First-principles data

DFT-r2SCAN gives TbScO3 (space group Pnma) a volume of 12.3 Å³/atom. In experiments on it, the volume is 12.39 Å³/atom (diffraction).
r2SCAN+U gives Na4UMo4O16 (space group I4_1/a) a quadrupole coupling size (Mo) of 2.00 MHz and a highest NQR line (Mo) of 0.563 MHz.
DFT-r2SCAN gives PtCu4Zn5 (space group P4/mmm) an absorption of a small sphere in water (400 to 700 nm) of 27 μm²/μm³ and an absorption of a small sphere in water (700 to 1350 nm) of 1.8 μm²/μm³.
DFT-r2SCAN predicts that Nd2Zn6Ge3 (space group P-62m) has a colour CIELAB (L*) of 82, a colour CIELAB (a*) of -2, a colour CIELAB (b*) of 0.00 and a colour CIELAB (C*) of 2.
r2SCAN+rVV10 gives C15H11NO3S (space group P-1) a mean Bader basin volume (C) of 10.3 Å³, a mean Bader basin volume (H) of 6.5 Å³, a mean Bader basin volume (O) of 17.4 Å³, a mean Bader basin volume (N) of 11.8 Å³ and a mean Bader basin volume (S) of 24.9 Å³.
DFT-r2SCAN predicts that Sc2PtGa3 (space group Pmm2) has a formation energy of -0.86 eV/atom.
DFT-r2SCAN gives Sc2Mg2Zn15 (space group R-3m) a resistivity times mean free path along worst axis of 19.5 ×10⁻¹⁶ Ω m².
r2SCAN+rVV10 gives C20H10F10 (space group P-1) an electron mass (along b) of 2.0 m_e and an electron mass (at 21° from [101]) of 38 m_e.
r2SCAN+SOC gives AgTaO(SeO3)2 (space group Cmcm) a r2SCAN gap with the coupling of 2.40 eV. In the lab, it shows a band gap of 3.55 eV (powder, 295 K, diffuse reflectance).
DFT-r2SCAN predicts that La5Y2In4 (space group P2/m) has a shear modulus of 22.5 GPa, a Young's modulus of 57.7 GPa, a Poisson ratio of 0.28, a density of 6.52 g/cm³, a hydrostatic bulk modulus of 43.6 GPa and a universal anisotropy index of 0.39.
DFT-r2SCAN gives Nb3WMo4 (space group P4/mmm) a formation energy of -0.12 eV/atom.
DFT-r2SCAN predicts that Cs3Tm(PO4)2 (space group P-3m1) has a nearest neighbours (P–O) of 1.53 Å, a nearest neighbours (Tm–O) of 2.22 Å and a nearest neighbours (Cs–O) of 2.96 Å.